At the AM05 level, the titanium manganese indium antimonide Ti3Mn3InSb (space group #38) (+2.4% biaxial strain in the (001) plane, other dimensions held) (remark: doubtful) shows a calculated E_gap of 0.0 eV.
Experimentally, Th2Cu (I4/mcm) has a volume of 26.00 Å³/atom (diffraction). According to r2SCAN meta-GGA, Th2Cu (space group I4/mcm) has a mean atomic volume of 25 Å³ per atom.
At the GW (G0W0 from PBE) level, cubic Na3SbSe4 (-1.2% biaxial strain in the (001) plane) shows a calculated minimum direct energy gap of 2.023 eV.
At the HSE06 hybrid DFT level, the lead zirconium ruthenium oxide Pb2ZrRuO6 (space group #160) (at 8 GPa) shows a net magnetic moment μ of 0.2 μ_B/atom.
At the HSE06@PBE level, AlAsInSb (space group #25) (-1.5% biaxial strain in the (100) plane) shows a calculated E_gap of 0.8 eV.
At the DFT (PBE) level, AuNiPdSn intermetallic (space group #156) (-2% biaxial strain in the (11-20) plane) shows an elastic strain energy of 4.801 meV atom⁻¹ and a ⟨σ∥⟩ (tension positive) of -2.064 GPa.
At the BLYP level, Sr2RuSnO6 (space group I4/m) (+1% biaxial strain in the (100) plane) (remark: not the ground state) shows a net magnetic moment μ of 0.2 μ_B/atom.
At the DFT-LDA level, clinopyroxene MgGeO3 (space group C2/c) (+1.2% uniaxial strain along [001]) shows a hole eff. mass (directional harmonic avg.) of 1.918 m₀, an elastic strain energy of 0.974 meV atom⁻¹ and a uniaxial stress (tension positive) of 2.430 GPa.